Simulation summary

DFT-r2SCAN predicts that CSnTi2 MAX phase has a computed band gap of 0.0 eV.

PBE0@PBE predicts that cubic Ca3F8Sr [Pm-3m] has a computed band gap of 10.1 eV.

HSE06@PBE gives HgZn2Te3 [I-4m2] a computed band gap of 1.3 eV.

LAK predicts that trigonal AlCOW [P3m1] has a computed band gap of 0.0 eV.

PBE0 gives cubic BAs [F-43m] (at 8 GPa) a computed band gap of 2.5 eV. In experiments on BAs (cubic (zinc blende), F-43m) at ambient pressure, the band gap is 1.82 eV (single crystal, 300 K, UV-visible absorption).

DFT-r2SCAN gives CuAl4 [I4/m] a computed band gap of 0.0 eV.

GW (G0W0@PBE) gives Ga2AlP3 [P3m1] (on the lattice of Ga2AlAs3) a computed band gap of 1.9 eV.

DFT-PBEsol gives α-Sn (biaxially strained by +1.5% in the (110) plane) a computed band gap of 0.0 eV. When unstrained Sn (Fd-3m) is measured, the band gap is 0 eV (at an unstated temperature).